DFT results

Compound, Space group, System, Theory, Remark, Result, experiment
Al2Sn, "Immm, no. 71", -, GGA-PBE, -, formation enthalpy 0.16 eV atom⁻¹, -
CaPbSn2O6, P4/mmm, -, DFT-LDA, doubtful: it includes the strain energy of another functional's geometry, formation enthalpy -2.04 eV atom⁻¹, -
HfMoPt8, "P-1, no. 2", uniaxial strain ε = +1.2% along [001], PET-MAD-S 1.6 (machine-learned potential), -, average volume per atom 15.8 Å3/atom, -
HfO9Pb3Ti2, "P4mm, no. 99", -, GGA-PBE, -, formation enthalpy -2.36 eV atom⁻¹, -
NaGaH4 (sodium gallium hydride), "P42/nmc, no. 137", -, MACE-MPA-0 (machine-learned potential), -, formation enthalpy -0.14 eV atom⁻¹, -
Al6As5P, "P3m1, no. 156", -, MACE-MPA-0 (machine-learned potential), -, shear modulus (VRH average) 35.18 GPa; modulus of elasticity (Hill average) 92.85 GPa; C11 133.1 GPa; C12 66.12 GPa; C13 52.88 GPa; C33 163.3 GPa, -
AlAs3Ga2, "P3m1, no. 156", -, RPBE, -, calculated direct band gap 0.502 eV, -
MgSn, R-3m, -, GGA-PBEsol, -, average volume per atom 23.5 Å3/atom, -
PbSi6Sn, "R3m, no. 160", "ε_biax = -1.5% in the (0001) plane, all other strains zero", DFT-LDA, -, calculated band gap Eg 0.00 eV, -
CNTi2, "R-3m, no. 166", "(0001) biaxial strain, ε = +0.75%", DFT-LDA, -, average volume per atom 9.5 Å3/atom, -
CaGa2As2, P21/c, on the lattice of BaGa2As2, GGA-PBEsol, -, average nearest-neighbor distance ⟨dNN⟩ 2.627 Å; average Ca-site bond length (8 nearest neighbors) 3.338 Å, -
GeS8Sb4Sn, "Cm, no. 8", -, GGA-PBEsol, -, density 4.577 g/cm3; average nearest-neighbor distance ⟨dNN⟩ 2.537 Å; a 12.28 Å; unit-cell edge length b 5.457 Å; c-axis lattice parameter 11.11 Å; β (conventional cell) 114.2 deg, -
CdMoO6Se, -, two-dimensional structure, r2SCAN meta-GGA, -, ionization potential (IP) 8.87 eV, -
delta-AuSn, P63/mmc, -, CHGNet 0.3.0 (machine-learned potential), without LO-TO splitting, maximum zone-center phonon frequency (no LO-TO splitting) 87 cm^-1, -
Cd2HgMgTe4, "Pm, no. 6", -, HSE06@PBE, -, calculated band gap Eg 1.43 eV, -
BMn9ReRu3, "P63/mmc, no. 194", -, GGA-PBE, -, average volume per atom 13.8 Å3/atom, -
AlSe3Y, "Imma, no. 74", -, GGA-PBEsol, -, density 5.108 g/cm3; average nearest-neighbor distance ⟨dNN⟩ 2.590 Å; a 6.779 Å; unit-cell edge length b 9.976 Å; c-axis lattice parameter 6.784 Å; average Se-site bond length (2 nearest neighbors) 2.540 Å, -
AlAsGaSb, "Pmm2, no. 25", at the lattice parameters of GaAlPSb, GGA-PBEsol, -, average nearest-neighbor distance ⟨dNN⟩ 2.476 Å; average As-site bond length (4 nearest neighbors) 2.447 Å, -
InMn2NaTe4, "I-42m, no. 121", -, optB88-vdW, -, max. atomic spin moment ms 4.247 Bohr magnetons, -
MoN2W, "Imm2, no. 44", "(010) biaxial strain, ε = +1.6%", r2SCAN meta-GGA, -, electronic density of states near the Fermi level (within about 0.2 eV) 0.397 states/eV per atom; energy relative to the unstrained structure 8.695 meV atom⁻¹; mean biaxial stress (tension positive) 8.829 GPa, -
tetragonal PbTiO3, P4mm, +3% uniaxial strain along [110], GGA-PBE, -, average volume per atom 14.0 Å3/atom, unstrained PbTiO3 (P4mm): volume = 12.63 Å³/atom (diffraction)
CoO4V, "Cmmm, no. 65", -, GGA-PBEsol, -, average volume per atom 9.0 Å3/atom, -
TaNb4N5, P-6m2, "+2% uniaxial strain along [11-20], other dimensions held", GGA-PBEsol, -, "energy relative to the unstrained structure 7.470 meV atom⁻¹; uniaxial stress (+ tensile, − compressive) 11.49 GPa", -
Zn2PCl, P3m1, -, PET-OMat-S (machine-learned potential), -, average volume per atom 24.3 Å3/atom, -
AlIn2PSb2, "Cm, no. 8", "ε_biax = +1.6% in the (001) plane, all other strains zero", GGA-PBE, -, average nearest-neighbor distance ⟨dNN⟩ 2.676 Å; shortest P–neighbor distance in the first coordination shell 2.464 Å; distance from phosphorus to the furthest atom in its first coordination sphere 2.687 Å, -
Ge3Ni2Pt2Si, "Pm, no. 6", "(001) biaxial strain, ε = -2%", GGA-PBEsol, -, a 5.330 Å; unit-cell edge length b 3.486 Å; c-axis lattice parameter 6.086 Å; density 11.07 g/cm3; average nearest-neighbor distance ⟨dNN⟩ 2.355 Å; shortest Ni–neighbor distance in the first coordination shell 2.256 Å, -
AlInSb2, "P-4m2, no. 115", [001]–[110] shear strain: +3%, GGA-PBE, -, conduction-band effective mass 0.05 m₀, -
RhSi (rhodium silicide), "P21/c, no. 14", "ε_biax = -2.25% in the (001) plane, all other strains zero", PET-OMAD-S (machine-learned potential), -, energy relative to the unstrained structure 24.07 meV atom⁻¹; mean biaxial stress (tension positive) -14.01 GPa, -
Pb2SSe, -, "two-dimensional structure, -1.5% in-plane biaxial strain", GLLB-SC, -, calculated band gap Eg 2.24 eV, -
FH2Sc, "P4/mmm, no. 123", -, AM05, -, wavenumber of the lowest-lying optical phonon at the Brillouin zone centre (negative if imaginary) -334.6 cm^-1, -
Al2Cu, "P4/mmm, no. 123", -, r2SCAN meta-GGA, -, calculated band gap Eg 0.00 eV, "Al2Cu (Al2Cu type, I4/mcm): band gap = 0 eV (a metal, no gap)"
YSc3InN5, R3m, -, GGA-PBEsol, -, formation enthalpy -1.57 eV atom⁻¹, -